Relaxed structures from a DFT study of interstitial Pd in HfSiO4 (I41/amd)

They can include metastable forms and reference structures, such as a clean host or a free molecule. Learned potentials proposed many of the starting structures, and made any amorphous part.

A periodic cell (Hf16O64PdSi16, charge +3, atomic moments summing to 0.9 μB), relaxed in r2SCAN with forces of up to 0.33 eV/Å left:
97
Lattice="6.5812 -6.5812 5.9708 6.5812 6.5812 5.9708 -6.5812 -6.5812 5.9708" pbc="T T T"
Pd 1.646 0.203 1.492
O -1.212 -1.71 2.636
O 1.242 -1.574 2.652
Si -0.022 -1.62 3.741
Hf 3.383 1.702 3.787
O 3.302 -0.421 4.092
O 3.326 -2.861 4.159
O 0.048 -2.841 4.794
O -0.025 -0.379 4.782
Hf 0.045 -4.921 5.195
Si 3.292 -1.612 5.221
O -2.037 -4.818 5.527
O 2.075 -4.933 5.641
O 4.485 -4.944 5.625
O 2.068 1.645 5.57
O 4.507 1.67 5.634
O -4.536 -4.968 5.896
O 2.072 -1.617 6.291
O 4.508 -1.6 6.294
Si 3.279 -4.925 6.729
Si -3.096 -4.783 6.693
Hf 0.004 -1.637 6.728
Hf 6.579 -1.608 6.714
Si 3.262 1.656 6.688
Hf 6.418 4.783 6.651
O -0.03 -6.137 7.114
O -0.005 -3.706 7.126
O 6.436 -3.691 7.077
O 6.597 0.428 7.112
O 6.617 2.837 7.11
O 6.299 -6.149 7.213
O -3.007 -6.149 7.711
O 3.321 -6.137 7.811
O -3.145 -3.691 7.848
O 3.296 -3.706 7.8
O 3.268 0.447 7.776
O 3.257 2.872 7.77
Hf 3.269 -8.207 8.223
Si 0.012 -4.925 8.196
Si 6.386 -4.783 8.231
Hf 3.286 -1.638 8.197
Si 6.604 1.624 8.197
Hf -3.127 -8.381 8.275
O -1.162 -8.251 8.631
O 1.239 -8.189 8.614
O 7.789 -1.661 8.61
O -1.217 -1.601 8.632
O 1.219 -1.617 8.634
O 5.353 -1.648 8.631
O 7.83 -4.971 9.021
O 5.376 1.653 9.238
O -1.193 -4.944 9.3
O 1.217 -4.933 9.283
O 7.806 1.642 9.287
O 5.33 -4.818 9.399
Hf 3.341 1.66 9.606
Si 0.054 -8.216 9.709
Hf 3.247 -4.922 9.731
Si 0 -1.612 9.704
Si 6.579 -1.647 9.7
Hf 9.856 1.621 9.718
O 3.246 -9.458 10.122
O 3.308 -7.008 10.117
O 9.834 -2.853 10.122
O 3.24 -2.84 10.131
O 3.317 -0.378 10.143
O 9.856 -0.423 10.117
O 0.038 -9.435 10.773
O 0.015 -7.004 10.779
O -0.035 -2.861 10.767
O 6.628 -2.878 10.774
O -0.011 -0.421 10.833
O 6.565 -0.428 10.779
Hf -0.091 -11.459 11.136
Si 3.294 -8.227 11.196
Hf 0.018 -4.961 11.177
Si 3.313 -1.619 11.184
Si 9.818 -1.634 11.187
Hf 6.529 -4.923 11.292
O 2.066 -4.938 11.609
O 4.496 -4.928 11.657
O 2.083 -8.242 12.285
O 4.52 -8.229 12.265
O 4.502 -1.71 12.289
O 11.034 -1.671 12.265
O 2.048 -1.568 12.274
O 8.633 -1.608 12.282
Si 3.268 -4.958 12.699
Hf 6.603 -1.627 12.675
O 6.603 -6.134 13.119
O 6.615 -3.71 13.126
O 3.275 -6.154 13.784
O 3.255 -3.744 13.785
Hf 3.293 -8.189 14.179
Si 6.609 -4.926 14.207
O 5.365 -4.913 15.261
O 7.803 -4.937 15.324

A periodic cell (Hf16O64PdSi16, charge +1, atomic moments summing to 1 μB), relaxed in r2SCAN with forces of up to 0.38 eV/Å left:
97
Lattice="6.5812 -6.5812 5.9708 6.5812 6.5812 5.9708 -6.5812 -6.5812 5.9708" pbc="T T T"
O -1.226 -1.642 2.628
O 1.2 -1.648 2.655
Si -0.027 -1.649 3.73
Hf 3.282 1.612 3.724
O 3.254 -2.83 4.121
O 3.292 -0.427 4.144
O -0.027 -2.873 4.799
O -0.02 -0.437 4.812
Hf -0.014 -4.952 5.234
Si 3.285 -1.633 5.226
O -2.063 -4.961 5.638
O -4.475 -4.906 5.643
O 2.064 -4.9 5.636
O 2.062 1.648 5.645
O 4.496 1.64 5.637
O 4.494 -4.735 5.659
O 4.503 -1.654 6.301
O 2.069 -1.647 6.288
Si -3.265 -4.944 6.72
Si 3.271 -4.893 6.729
Hf 0 -1.67 6.695
Hf 6.568 -1.634 6.734
Si 3.282 1.638 6.721
Hf 6.637 4.895 6.754
O -0.001 -6.172 7.14
O 6.559 -6.154 7.096
O -0.007 -3.746 7.113
O 6.615 -3.718 7.148
O 6.566 0.424 7.139
O 6.564 2.854 7.139
O 3.294 -6.166 7.745
O -3.293 -6.163 7.791
O -3.278 -3.729 7.789
O 3.265 -3.717 7.839
O 3.272 0.422 7.801
O 3.302 2.852 7.806
Hf -3.295 -8.224 8.208
Hf 3.262 -8.236 8.241
Si 6.574 -4.956 8.211
Si -0.002 -4.948 8.21
Hf 3.3 -1.649 8.207
Si 6.549 1.638 8.212
O -1.234 -8.235 8.641
O 1.202 -8.218 8.65
O -1.174 -1.727 8.592
O 1.254 -1.741 8.562
O 7.772 -1.667 8.605
O 5.355 -1.648 8.625
O 7.79 -4.976 9.287
O -1.222 -4.938 9.288
O 1.211 -4.944 9.296
O 5.352 -4.949 9.281
O 5.345 1.626 9.292
O 7.764 1.664 9.289
Si -0.013 -8.203 9.712
Hf 3.285 -4.938 9.713
Si 0.088 -1.731 9.666
Si 6.568 -1.659 9.706
Hf 3.293 1.637 9.701
Hf 9.778 1.741 9.689
O 3.295 -9.446 10.119
O 3.28 -7.014 10.105
O 3.289 -2.875 10.136
O 9.805 -2.905 10.08
O 3.272 -0.439 10.124
O 9.531 -0.482 10.172
Pd 11.543 -0.228 10.611
O 0.399 -0.467 10.748
O 0.006 -9.408 10.804
O -0.024 -6.999 10.794
O 0.017 -2.879 10.805
O 6.567 -2.879 10.777
O 6.578 -0.445 10.788
Hf 0.097 -11.401 11.237
Si 3.286 -8.225 11.191
Hf -0.008 -4.953 11.2
Hf 6.57 -4.947 11.197
Si 9.699 -1.78 11.219
Si 3.284 -1.655 11.202
O 2.065 -4.963 11.629
O 4.5 -4.967 11.621
O 11.017 -1.734 12.234
O 2.068 -8.223 12.275
O 4.492 -8.219 12.279
O 8.578 -1.764 12.349
O 2.093 -1.693 12.316
O 4.496 -1.644 12.282
Si 3.287 -4.963 12.701
Hf 6.529 -1.66 12.71
O 6.597 -6.174 13.129
O 6.54 -3.73 13.102
O 3.292 -6.16 13.817
O 3.276 -3.732 13.774
Hf 3.248 -8.265 14.14
Si 6.586 -4.937 14.181
O 5.357 -4.928 15.271
O 7.795 -4.876 15.265

A periodic cell (Hf16O64PdSi16), relaxed in r2SCAN with forces of up to 0.22 eV/Å left:
97
Lattice="6.5812 -6.5812 5.9708 6.5812 6.5812 5.9708 -6.5812 -6.5812 5.9708" pbc="T T T"
O -1.227 -1.596 2.67
O 1.203 -1.623 2.666
Si -0.015 -1.589 3.741
Hf 3.269 1.643 3.734
O 3.328 -2.804 4.114
O 3.262 -0.4 4.157
O -0.07 -2.787 4.838
O 0.008 -0.38 4.82
Hf -0.095 -4.81 5.247
Si 3.281 -1.618 5.229
O -4.55 -4.927 5.646
O -2.127 -4.899 5.646
O 4.467 -4.903 5.632
O 2.019 -4.597 5.717
O 2.057 1.659 5.662
O 4.489 1.654 5.651
O 2.063 -1.651 6.301
O 4.495 -1.623 6.303
Si -3.34 -4.915 6.724
Si 3.269 -4.873 6.735
Hf -0.005 -1.613 6.728
Hf 6.569 -1.624 6.727
Si 3.278 1.648 6.737
Hf 6.575 4.964 6.722
O 0.004 -6.127 7.118
O 6.55 -6.131 7.135
O -0.087 -3.689 7.148
O 6.554 -3.707 7.128
O 6.542 2.898 7.112
O 6.568 0.463 7.17
O -3.317 -6.134 7.796
O 3.221 -6.141 7.758
O -3.319 -3.702 7.794
O 3.274 0.422 7.804
O 3.336 -3.699 7.853
O 3.315 2.833 7.852
Hf -3.306 -8.197 8.214
Hf 3.282 -8.243 8.232
Si -0.024 -4.919 8.213
Si 6.557 -4.915 8.216
Hf 3.282 -1.633 8.22
Si 6.554 1.709 8.217
O -1.225 -8.186 8.63
O 1.197 -8.19 8.646
O -1.179 -1.669 8.58
O 5.34 -1.668 8.601
O 7.762 -1.659 8.602
O 1.227 -1.629 8.633
O -1.235 -4.947 9.295
O 1.197 -4.898 9.285
O 5.348 -4.926 9.302
O 7.777 -4.913 9.291
O 5.34 1.701 9.302
O 7.767 1.836 9.285
Si -0.017 -8.195 9.722
Hf 3.273 -4.92 9.709
Si 6.539 -1.652 9.693
Si 0.001 -1.628 9.699
Hf 3.268 1.655 9.711
Hf 9.917 1.745 9.671
O 3.274 -9.422 10.134
O 3.273 -6.987 10.114
O 3.282 -2.85 10.141
O 9.879 -2.907 10.1
O 10.301 -0.531 10.062
O 3.291 -0.416 10.133
O -0.018 -9.419 10.789
O -0.018 -6.982 10.802
O -0.017 -2.842 10.777
O 6.567 -2.842 10.798
O -0.003 -0.41 10.778
O 6.296 -0.418 10.765
Pd 8.423 -0.059 10.797
Hf -0.026 -11.497 11.206
Si 3.27 -8.195 11.202
Hf -0.023 -4.91 11.207
Hf 6.567 -4.912 11.207
Si 9.915 -1.745 11.228
Si 3.282 -1.632 11.212
O 2.052 -4.917 11.615
O 4.489 -4.94 11.621
O 2.056 -8.194 12.277
O 4.487 -8.177 12.283
O 11.1 -1.692 12.329
O 2.06 -1.622 12.282
O 4.482 -1.65 12.311
O 8.696 -1.936 12.383
Si 3.268 -4.924 12.691
Hf 6.554 -1.657 12.728
O 6.575 -6.133 13.119
O 6.545 -3.705 13.114
O 3.247 -6.12 13.797
O 3.292 -3.692 13.756
Hf 3.322 -8.223 14.178
Si 6.581 -4.916 14.189
O 5.373 -4.888 15.267
O 7.791 -4.915 15.265

A periodic cell (Hf16O64PdSi16, charge -3, atomic moments summing to 0.7 μB), relaxed in r2SCAN with forces of up to 0.23 eV/Å left:
97
Lattice="6.5812 -6.5812 5.9708 6.5812 6.5812 5.9708 -6.5812 -6.5812 5.9708" pbc="T T T"
O 1.188 -1.787 2.664
O -1.24 -1.682 2.655
Si -0.022 -1.676 3.729
Hf 3.326 1.662 3.714
O 3.197 -2.871 4.241
O 3.204 -0.414 4.178
O -0.053 -2.863 4.84
O -0.028 -0.431 4.78
Hf -0.048 -4.941 5.23
Si 3.226 -1.623 5.247
O -4.507 -4.57 5.479
O -2.094 -4.909 5.625
O 4.466 -4.891 5.622
O 4.475 1.646 5.629
O 2.017 1.672 5.647
O 2.02 -4.963 5.663
O 2.016 -1.608 6.338
O 4.47 -1.621 6.303
Pd -4.77 -6.802 6.369
Si 3.259 -4.922 6.707
Hf 6.542 -1.672 6.697
Hf -0.038 -1.642 6.72
Si 3.25 1.659 6.698
Hf 6.497 4.778 6.72
Si -3.322 -4.992 6.754
O 6.373 -6.155 7.137
O -0.028 -6.141 7.135
O -0.024 -3.708 7.129
O 6.566 -3.728 7.117
O 6.513 2.751 7.107
O 6.548 0.36 7.151
O 3.3 -6.145 7.776
O -3.335 -3.677 7.785
O 3.261 -3.706 7.774
O 3.267 0.44 7.758
O 3.269 2.872 7.781
O -2.78 -6.024 8.014
Hf -3.295 -8.243 8.135
Hf 3.275 -8.213 8.2
Si -0.018 -4.919 8.209
Si 6.559 -4.938 8.204
Si 6.563 1.577 8.218
Hf 3.273 -1.62 8.255
O -1.212 -8.205 8.605
O 1.217 -8.222 8.642
O -1.267 -1.676 8.586
O 5.375 -1.702 8.588
O 1.151 -1.595 8.636
O 7.782 -1.644 8.602
O 1.232 -4.956 9.238
O 7.787 -4.971 9.267
O 5.353 -4.906 9.301
O 5.354 1.63 9.289
O 7.777 1.668 9.286
O -1.139 -4.788 9.375
Si -0.024 -8.218 9.686
Hf 3.271 -4.904 9.714
Si 6.567 -1.655 9.685
Si -0.074 -1.623 9.704
Hf 3.281 1.63 9.708
Hf 9.887 1.672 9.692
O 3.235 -2.83 10.026
O 3.42 -0.461 10.011
O 3.339 -9.395 10.058
O 3.312 -6.994 10.076
O 9.836 -2.839 10.103
O 9.84 -0.418 10.083
O -0.282 -0.397 10.723
O 6.575 -0.425 10.746
O -0.071 -9.433 10.759
O -0.052 -7.009 10.765
O 6.605 -2.866 10.763
O -0.012 -2.847 10.786
Hf -0.034 -11.502 11.151
Si 3.271 -8.203 11.157
Hf 0.021 -4.954 11.18
Hf 6.519 -4.924 11.184
Si 9.82 -1.628 11.173
Si 3.138 -1.705 11.285
O 2.037 -5.131 11.534
O 4.445 -4.78 11.592
O 2.034 -8.208 12.215
O 4.56 -1.678 12.21
O 4.469 -8.175 12.258
O 11.018 -1.659 12.272
O 8.607 -1.61 12.256
O 2.454 -2.944 12.402
Si 3.176 -4.594 12.677
Hf 6.516 -1.639 12.679
O 6.495 -6.144 13.066
O 6.578 -3.715 13.109
O 3.171 -6.012 13.714
O 3.707 -3.75 14.038
Hf 3.247 -8.149 14.119
Si 6.554 -4.947 14.165
O 7.797 -4.994 15.203
O 5.408 -4.989 15.308

A periodic cell (Hf16O64PdSi16, charge +1, atomic moments summing to 1 μB), relaxed in r2SCAN with forces of up to 0.32 eV/Å left:
97
Lattice="6.5812 -6.5812 5.9708 6.5812 6.5812 5.9708 -6.5812 -6.5812 5.9708" pbc="T T T"
O -1.207 -1.65 2.669
O 1.225 -1.651 2.676
Si 0.006 -1.652 3.749
Hf 3.233 1.625 3.767
O 3.309 -2.843 4.157
O 3.307 -0.414 4.158
O 0.019 -0.422 4.825
O 0.002 -2.85 4.862
Hf 0.042 -4.954 5.188
Si 3.324 -1.629 5.231
O -4.54 -5.002 5.581
O -2.112 -4.997 5.609
O 2.101 -4.934 5.624
O 4.519 -4.918 5.642
O 2.093 1.668 5.642
O 4.517 1.671 5.615
O 2.108 -1.609 6.307
O 4.529 -1.638 6.31
Si -3.373 -4.998 6.685
Si 3.306 -4.927 6.723
Hf 6.58 -1.633 6.717
Hf 0.095 -1.529 6.708
Si 3.318 1.664 6.719
Hf 6.593 4.959 6.731
O 0.073 -6.175 7.1
O 6.601 -3.705 7.145
O 6.58 0.45 7.135
O 6.593 2.88 7.124
O 6.587 -6.143 7.153
O 0.334 -3.75 7.186
Pd -1.673 -3.491 7.636
O -3.308 -6.149 7.82
O 3.304 -6.148 7.795
O -3.696 -3.735 7.772
O 3.296 -3.713 7.805
O 3.316 0.441 7.788
O 3.315 2.875 7.8
Hf -3.282 -8.22 8.217
Hf 3.303 -8.216 8.218
Si 0.175 -5.046 8.234
Si 6.588 -4.924 8.219
Hf 3.306 -1.64 8.222
Si 6.589 1.669 8.21
O -1.205 -8.206 8.627
O 1.23 -8.206 8.633
O 1.227 -1.594 8.623
O 5.354 -1.646 8.626
O 7.766 -1.588 8.632
O -1.206 -1.419 8.651
O -1.146 -5.001 9.247
O 7.777 -4.964 9.336
O 5.375 -4.916 9.299
O 5.382 1.672 9.296
O 7.806 1.669 9.293
O 1.296 -5.024 9.364
Si 0.011 -8.211 9.709
Hf 3.345 -4.927 9.727
Si 0.019 -1.581 9.715
Si 6.555 -1.631 9.709
Hf 3.289 1.643 9.687
Hf 9.89 1.683 9.72
O 3.281 -9.441 10.145
O 3.331 -6.998 10.122
O 3.297 -2.86 10.128
O 9.892 -2.839 10.087
O 3.296 -0.433 10.101
O 9.837 -0.404 10.139
O -0.007 -2.851 10.734
O 0.016 -9.427 10.789
O -0.006 -6.995 10.793
O 6.587 -2.85 10.78
O 0.033 -0.405 10.826
O 6.571 -0.418 10.779
Hf -0.005 -11.499 11.197
Si 3.29 -8.206 11.199
Hf 0.032 -4.922 11.225
Hf 6.586 -4.912 11.195
Si 3.296 -1.635 11.198
Si 9.881 -1.642 11.201
O 2.091 -4.902 11.639
O 4.525 -4.926 11.63
O 4.521 -8.203 12.287
O 2.08 -8.147 12.283
O 8.665 -1.662 12.277
O 2.082 -1.636 12.282
O 4.514 -1.623 12.277
O 11.102 -1.635 12.271
Si 3.305 -4.89 12.703
Hf 6.59 -1.657 12.687
O 6.624 -6.1 13.08
O 6.578 -3.696 13.101
O 3.284 -6.096 13.793
O 3.318 -3.684 13.782
Hf 3.194 -8.086 14.225
Si 6.588 -4.903 14.184
O 7.804 -4.913 15.247
O 5.372 -4.926 15.26

A periodic cell (Hf16O64PdSi16), relaxed in r2SCAN with forces of up to 0.16 eV/Å left:
97
Lattice="6.5812 -6.5812 5.9708 6.5812 6.5812 5.9708 -6.5812 -6.5812 5.9708" pbc="T T T"
O 1.114 -1.371 2.539
O -1.276 -1.568 2.608
Si -0.077 -1.507 3.682
Hf 3.278 1.668 3.718
O 3.744 -2.791 4.122
O 3.297 -0.381 4.124
Pd 1.737 -3.094 4.337
O -0.286 -2.765 4.778
O -0.046 -0.355 4.818
Hf -0.052 -4.988 5.233
Si 3.299 -1.573 5.238
O -4.53 -4.912 5.63
O -2.101 -4.924 5.63
O 4.487 -4.947 5.618
O 2.064 1.667 5.637
O 4.497 1.683 5.627
O 2.05 -5.141 5.667
O 4.502 -1.569 6.336
O 2.106 -1.442 6.398
Si 3.278 -4.957 6.71
Si -3.316 -4.918 6.705
Hf -0.028 -1.593 6.726
Hf 6.558 -1.611 6.701
Si 3.286 1.679 6.712
Hf 6.557 4.988 6.691
O -0.045 -6.121 7.123
O 6.526 -6.079 7.077
O 0.019 -3.693 7.088
O 6.57 -3.67 7.117
O 6.533 0.456 7.087
O 6.599 2.896 7.166
O 3.257 -3.7 7.745
O -3.295 -6.131 7.779
O 3.312 -6.137 7.823
O -3.31 -3.699 7.775
O 3.313 0.488 7.819
O 3.279 2.903 7.782
Hf -3.28 -8.191 8.195
Hf 3.261 -8.201 8.194
Si -0.008 -4.894 8.193
Si 6.563 -4.892 8.189
Hf 3.279 -1.604 8.207
Si 6.562 1.638 8.195
O 1.21 -8.198 8.614
O -1.194 -8.14 8.559
O -1.223 -1.636 8.605
O 1.197 -1.629 8.629
O 5.356 -1.627 8.618
O 7.786 -1.606 8.62
O -1.228 -4.881 9.266
O 1.205 -4.912 9.273
O 5.353 -4.893 9.274
O 7.784 -4.907 9.265
O 7.782 1.457 9.258
O 5.359 1.662 9.288
Si -0.015 -8.189 9.681
Hf 3.28 -4.912 9.685
Si -0.016 -1.627 9.699
Si 6.566 -1.63 9.692
Hf 9.946 1.564 9.665
Hf 3.286 1.675 9.69
O 3.275 -9.415 10.112
O 3.276 -6.979 10.124
O 9.839 -2.862 10.102
O 3.279 -2.844 10.096
O 9.9 -0.457 10.075
O 3.279 -0.406 10.116
O -0.017 -9.409 10.756
O -0.021 -6.975 10.758
O -0.021 -2.84 10.779
O 6.581 -2.844 10.768
O -0.015 -0.403 10.767
O 6.517 -0.437 10.796
Hf -0.012 -11.481 11.184
Si 3.272 -8.2 11.191
Hf -0.014 -4.905 11.182
Hf 6.574 -4.889 11.188
Si 9.855 -1.651 11.18
Si 3.272 -1.634 11.181
O 2.06 -4.917 11.603
O 4.497 -4.89 11.596
O 2.052 -8.203 12.266
O 4.474 -8.188 12.289
O 2.061 -1.641 12.257
O 4.485 -1.642 12.268
O 8.634 -1.616 12.251
O 11.066 -1.635 12.251
Si 3.281 -4.907 12.673
Hf 6.568 -1.62 12.68
O 6.576 -6.12 13.096
O 6.576 -3.687 13.1
O 3.321 -6.14 13.74
O 3.272 -3.708 13.773
Hf 3.271 -8.223 14.162
Si 6.604 -4.909 14.168
O 5.394 -4.949 15.245
O 7.811 -4.899 15.246

A periodic cell (Hf16O64PdSi16), relaxed in r2SCAN with forces of up to 0.23 eV/Å left:
97
Lattice="6.5812 -6.5812 5.9708 6.5812 6.5812 5.9708 -6.5812 -6.5812 5.9708" pbc="T T T"
O 1.171 -1.706 2.62
O -1.232 -1.638 2.66
Si -0.014 -1.657 3.734
Hf 3.171 1.726 3.744
O 3.263 -2.844 4.141
O 2.923 -0.393 4.229
O -0.017 -2.871 4.809
O 0.008 -0.438 4.807
Hf -0.022 -4.944 5.234
Si 3.227 -1.645 5.242
O -4.537 -4.916 5.616
O 2.061 -4.936 5.635
O 4.49 -4.926 5.639
O 4.491 1.635 5.63
O -2.104 -4.939 5.67
O 2.052 1.717 5.652
O 4.495 -1.598 6.268
O 2.055 -1.712 6.362
Si -3.348 -4.928 6.72
Si 3.273 -4.932 6.72
Hf -0.008 -1.657 6.727
Hf 6.603 -1.657 6.736
Si 3.279 1.654 6.72
Hf 6.565 4.931 6.719
O -0.015 -6.151 7.135
O 6.565 -6.16 7.141
O 0.031 -3.72 7.101
O 6.536 -3.727 7.142
O 6.554 0.428 7.145
O 6.55 2.849 7.135
O 3.272 -6.151 7.795
O -3.463 -6.144 7.785
O -3.345 -3.712 7.803
O 3.284 -3.722 7.806
O 3.258 0.431 7.79
O 3.306 2.865 7.803
Hf -3.372 -8.28 8.175
Hf 3.306 -8.223 8.212
Si 0.005 -4.911 8.202
Si 6.531 -4.939 8.213
Hf 3.277 -1.645 8.215
Si 6.557 1.639 8.225
O -1.1 -8.655 8.557
O 1.276 -8.255 8.605
O -1.225 -1.666 8.637
O 1.209 -1.658 8.646
O 5.348 -1.642 8.619
O 7.784 -1.645 8.637
O 5.323 -4.962 9.295
O 1.201 -4.942 9.301
O 7.728 -4.886 9.31
O -1.227 -4.669 9.266
O 5.344 1.641 9.306
O 7.78 1.642 9.295
Pd -1.615 -6.821 9.424
Si 0.113 -8.305 9.724
Hf 3.274 -4.94 9.711
Si -0.009 -1.657 9.716
Si 6.557 -1.643 9.705
Hf 3.267 1.65 9.71
Hf 9.857 1.652 9.705
O 3.291 -9.444 10.126
O 3.291 -7.009 10.136
O 3.299 -2.862 10.122
O 9.843 -2.824 10.119
O 3.276 -0.424 10.118
O 9.871 -0.406 10.119
O 0.052 -9.48 10.831
O 0.012 -2.856 10.815
O 6.542 -2.86 10.785
O -0.018 -0.436 10.787
O 6.561 -0.432 10.787
O 0.293 -7.071 10.875
Hf -0.019 -11.536 11.199
Si 3.296 -8.232 11.209
Hf 6.556 -4.95 11.202
Hf 0.019 -4.924 11.229
Si 3.285 -1.641 11.194
Si 9.86 -1.614 11.199
O 2.067 -4.917 11.616
O 4.495 -4.943 11.621
O 2.106 -8.263 12.32
O 4.519 -8.232 12.28
O 2.055 -1.667 12.259
O 4.483 -1.624 12.296
O 8.646 -1.633 12.268
O 11.079 -1.638 12.273
Si 3.278 -4.952 12.692
Hf 6.583 -1.697 12.68
O 6.568 -6.183 13.107
O 6.61 -3.775 13.055
O 3.276 -6.164 13.767
O 3.253 -3.744 13.772
Hf 3.287 -8.223 14.181
Si 6.568 -4.956 14.174
O 5.352 -4.952 15.255
O 7.782 -4.938 15.251

A periodic cell (Hf16O64PdSi16, charge -3, atomic moments summing to 0.7 μB), relaxed in r2SCAN with forces of up to 0.27 eV/Å left:
97
Lattice="6.5812 -6.5812 5.9708 6.5812 6.5812 5.9708 -6.5812 -6.5812 5.9708" pbc="T T T"
O 1.2 -1.65 2.639
O -1.258 -1.621 2.658
Si -0.024 -1.636 3.708
Hf 3.21 1.481 3.729
O 3.238 -0.543 4.116
O 3.273 -2.934 4.162
O -0.009 -2.857 4.767
O -0.004 -0.423 4.791
Si 3.287 -1.717 5.228
Hf -0.002 -4.915 5.261
O -4.541 -4.969 5.596
O 2.101 -4.998 5.596
O -2.123 -4.892 5.646
O 4.506 -4.942 5.609
O 4.493 1.5 5.64
O 2.065 1.603 5.635
O 2.078 -1.664 6.3
O 4.503 -1.624 6.292
Si 3.292 -4.95 6.694
Si -3.348 -4.918 6.714
Hf 0.005 -1.666 6.716
Hf 6.613 -1.627 6.7
Si 3.285 1.608 6.709
Hf 6.636 4.947 6.697
O -0.038 -6.128 7.032
O 0.147 -3.76 7.019
O 6.559 -6.135 7.113
O 6.562 -3.714 7.092
O 6.506 0.416 7.218
O 6.505 2.875 7.162
O -3.553 -3.69 7.733
O 3.327 -6.161 7.771
O -3.29 -6.143 7.795
O 3.3 -3.72 7.754
O 3.254 0.423 7.821
O 3.28 2.854 7.758
Hf -3.256 -8.249 8.189
Hf 3.247 -8.218 8.197
Si 6.542 -4.924 8.182
Hf 3.256 -1.656 8.21
Si 6.533 1.662 8.226
Si -0.134 -5.002 8.289
O -1.239 -8.425 8.543
O -1.199 -1.285 8.458
O 1.172 -8.078 8.598
O 5.324 -1.672 8.643
O 1.209 -1.63 8.606
O 7.77 -1.608 8.603
O 1.286 -4.965 9.219
O 7.74 -4.953 9.281
O 5.33 -4.907 9.266
Pd -1.466 -3.527 9.338
O 5.322 1.673 9.317
O 7.776 1.664 9.283
O -0.812 -6.242 9.41
Si -0.097 -7.887 9.684
Hf 3.244 -4.933 9.687
Si -0.021 -1.71 9.736
Si 6.562 -1.638 9.687
Hf 3.269 1.645 9.703
Hf 9.848 1.616 9.674
O 3.222 -9.44 10.075
O 3.298 -7.009 10.118
O 3.279 -2.855 10.114
O 9.678 -2.872 10.119
O 3.279 -0.421 10.108
O 9.871 -0.444 10.096
O -0.105 -9.306 10.721
O 6.604 -2.86 10.756
O -0.029 -0.394 10.766
O 6.572 -0.421 10.754
O 0.436 -7.046 11.047
O 0.519 -2.743 10.995
Hf -0.027 -11.445 11.133
Hf 0.013 -4.958 11.11
Si 3.279 -8.242 11.173
Hf 6.577 -4.928 11.179
Si 9.867 -1.655 11.184
Si 3.288 -1.633 11.187
O 2.094 -4.916 11.584
O 4.521 -4.937 11.623
O 4.524 -8.286 12.209
O 4.537 -1.666 12.218
O 11.093 -1.685 12.247
O 2.133 -8.287 12.316
O 8.661 -1.621 12.282
O 2.167 -1.507 12.353
Si 3.28 -4.931 12.666
Hf 6.575 -1.62 12.693
O 6.645 -6.11 13.039
O 6.618 -3.71 13.055
O 3.234 -6.147 13.737
O 3.255 -3.722 13.745
Hf 3.268 -8.215 14.128
Si 6.577 -4.917 14.138
O 5.342 -4.924 15.196
O 7.775 -4.89 15.238

A periodic cell (Hf16O64PdSi16, charge +2), relaxed in r2SCAN with forces of up to 0.33 eV/Å left:
97
Lattice="6.5812 -6.5812 5.9708 6.5812 6.5812 5.9708 -6.5812 -6.5812 5.9708" pbc="T T T"
Pd 1.648 0.297 1.504
O -1.221 -1.705 2.647
O 1.218 -1.703 2.652
Si -0.015 -1.657 3.739
Hf 3.355 1.7 3.791
O 3.277 -0.419 4.09
O 3.322 -2.86 4.154
O 0.021 -2.856 4.824
O -0.015 -0.403 4.774
Hf 0.048 -4.926 5.202
Si 3.287 -1.615 5.214
O 2.085 -4.933 5.635
O 4.5 -4.93 5.624
O -2.003 -4.816 5.552
O 2.074 1.646 5.604
O 4.504 1.657 5.637
O -4.464 -4.895 5.702
O 2.072 -1.62 6.292
O 4.507 -1.601 6.287
Si 3.29 -4.924 6.722
Si -3.124 -4.782 6.667
Hf 0.002 -1.64 6.724
Hf 6.581 -1.61 6.708
Si 3.273 1.652 6.709
Hf 6.476 4.802 6.689
O -0.015 -6.139 7.122
O 0.004 -3.704 7.14
O 6.506 -3.692 7.087
O 6.596 0.423 7.116
O 6.585 2.827 7.107
O 6.295 -6.13 7.22
O -3 -6.127 7.709
O 3.307 -6.137 7.804
O -3.217 -3.692 7.834
O 3.289 -3.704 7.788
O 3.278 0.442 7.792
O 3.27 2.87 7.783
Hf -3.188 -8.361 8.243
Hf 3.276 -8.212 8.222
Si 0.003 -4.926 8.204
Hf 3.288 -1.638 8.202
Si 6.594 1.622 8.202
Si 6.406 -4.782 8.251
O -1.187 -8.242 8.622
O 1.228 -8.198 8.614
O -1.216 -1.603 8.64
O 1.219 -1.618 8.634
O 5.361 -1.648 8.622
O 7.795 -1.647 8.617
O 7.762 -4.908 9.197
O -1.206 -4.928 9.303
O 1.207 -4.933 9.291
O 5.373 1.641 9.253
O 7.807 1.647 9.282
O 5.296 -4.813 9.375
Si 0.029 -8.213 9.698
Hf 3.242 -4.924 9.726
Si 0.005 -1.614 9.713
Si 6.581 -1.642 9.701
Hf 9.865 1.632 9.712
Hf 3.32 1.659 9.65
O 3.266 -9.439 10.113
O 3.298 -7 10.118
O 3.261 -2.851 10.11
O 9.854 -2.849 10.127
O 3.311 -0.399 10.146
O 9.866 -0.42 10.122
O 0.018 -9.43 10.767
O 0.005 -7 10.773
O -0.026 -2.859 10.775
O 6.611 -2.865 10.779
O 0.013 -0.419 10.836
O 6.573 -0.424 10.779
Hf -0.057 -11.462 11.13
Si 3.292 -8.219 11.194
Hf 0.01 -4.95 11.184
Hf 6.549 -4.929 11.248
Si 3.306 -1.646 11.187
Si 9.842 -1.632 11.197
O 2.065 -4.932 11.616
O 4.499 -4.94 11.643
O 2.077 -8.228 12.277
O 4.511 -8.226 12.274
O 2.071 -1.661 12.278
O 4.51 -1.704 12.279
O 11.058 -1.661 12.274
O 8.643 -1.617 12.281
Si 3.278 -4.959 12.695
Hf 6.595 -1.634 12.676
O 6.592 -6.141 13.101
O 6.6 -3.713 13.109
O 3.275 -6.158 13.78
O 3.285 -3.752 13.787
Hf 3.292 -8.19 14.184
Si 6.596 -4.93 14.183
O 5.367 -4.926 15.257
O 7.797 -4.936 15.284
